r2SCAN run on ZrGa2 (P6/mmm) finished: DOS near EF (about ±0.2 eV) = 0.167 states/eV per atom
r2SCAN run on LaAg intermetallic (Cmcm) (remark: without LO-TO splitting) finished: highest-frequency Γ mode without LO–TO splitting = 111 1/cm
r2SCAN run on Ti2ZnSn intermetallic (I4/mmm) finished: formation energy = -0.33 eV/atom
r2SCAN run on C15 Pd2Sr finished: V/N = 20.2 Å3/atom; vs observed: volume 19.77 Å³/atom (diffraction)
HISS+SOC run on BiIn2SbO8 (Immm) finished: V/N = 12.4 Å3/atom
SevenNet-0 (machine-learned potential) run on AgCuF6 (R-3), +2.4% biaxial strain in the (11-20) plane finished: V/N = 15.2 Å3/atom
r2SCAN run on CaBaAsBr (R-3m) (remark: doubtful: two programs disagree under PBEsol) finished: direction-averaged hole mass mh (harmonic mean) = 8.604 m_e
SevenNet-l3i5+D3(BJ) (machine-learned potential) run on barium calcium oxide BaCa3O4 (P4/mmm) finished: V/N = 16.2 Å3/atom
PET-MAD-S 1.6 (machine-learned potential) run on MgBaSF2 (P4mm) finished: polycrystalline shear modulus in the Voigt-Reuss-Hill approximation = 29.31 GPa, E_Hill = 75.62 GPa, C11 = 108.4 GPa, C12 = 63.78 GPa, C13 = 37.43 GPa, C33 = 70.95 GPa
MACE-MPA-0 (machine-learned potential) run on MgZn3Se3Te (P3m1) finished: minimum optical phonon frequency ω_min at the Γ point (imaginary modes negative) = 36.67 1/cm
PBEsol run on In7N2P4As (R3m), -2.25% uniaxial strain along [11-20] (remark: without LO-TO splitting) finished: highest-frequency Γ mode without LO–TO splitting = 503 1/cm
PBEsol run on Ta4CN3 (Cmm2) finished: V/N = 10.8 Å3/atom
r2SCAN run on wurtzite-derived Mg2PN3, +2% biaxial strain in the (100) plane, other dimensions held finished: computed band gap Eg = 4.02 eV; vs observed: unstrained Mg2PN3 (Cmc21): band gap 5.0 eV (powder, diffuse reflectance)
PBEsol run on calcium zinc oxide CaZnO2 (P-4m2) finished: formation energy = -2.12 eV/atom
PBEsol run on sodium thallium cadmium selenide NaTlCdSe2 (C2/m) finished: formation energy = -0.64 eV/atom
HSE06 run on monoclinic indium orthoniobate, at 4 GPa finished: V/N = 11.8 Å3/atom; vs observed: InNbO4 (P2/c) at ambient pressure: volume 11.96 Å³/atom (diffraction)